Calculated properties

| compound | symmetry | functional | atomic volume [Å^3/atom] | measured |
|---|---|---|---|---|
| lutetium tantalate | #141 | r2SCAN meta-GGA | 14.1 | LuTaO4 (P2/c): volume 11.92 Å³/atom (diffraction) |